compound	space group	system	experiment	theory	remark	result
Ca2Au2Pb	P4/mbm	(100) surface, 4.0 Å film	-	revPBE	doubtful	density of electronic states g(E) within roughly 0.2 eV on either side of the Fermi level 0.575 states/eV per atom
zinc tin oxide ZnSnO3	#2	Al_Sn center, substitution level 1/6	-	GGA-PBE	-	net μ_spin per cell 1 μ_B; maximum atom-resolved spin moment 0.284 μ_B
Al2PAs	#160	-	-	PET-OMAD-S+D3(BJ) (machine-learned potential)	-	E_form -0.4 eV per atom
magnesium tin arsenide MgSnAs2	#160	Te_As center (next to 3 Mg and 1 Sn), substitution level 1/14	-	PET-OMAD-S (machine-learned potential)	-	energy of substitution -0.5 eV
rock-salt CaSe	Fm-3m	(001) surface, 14.7 Å film	bulk CaSe (Fm-3m): band gap 3.85 eV	GGA-PBEsol	-	calculated VBM–CBM gap 2.0 eV
MoFePt2Sn2	R3m	Au substituting for Pt (next to 3 Fe, 1 Mo and 4 Sn), 1 in 8	-	GGA-PBE	-	cell parameter a 4.372 Å; lattice constant c 21.82 Å; mean dopant–neighbour distance over the 8 closest atoms 2.733 Å; relative change in volume per atom 0.814 %
lutetium fluoride LuF3	#164	(10-10) surface plane, 13.4-Å-thick slab	-	revPBE	doubtful: it includes the strain energy of another functional's geometry	surface energy per unit area 0.1 J/m2
vanadium tungsten nitride VW2N3	#38	neutral v_W center (site 1 of 2), periodic cell with 30 atoms	-	r2SCAN+SOC	-	density of electronic states g(E) within roughly 0.4 eV on either side of the Fermi level 0.306 states/eV per atom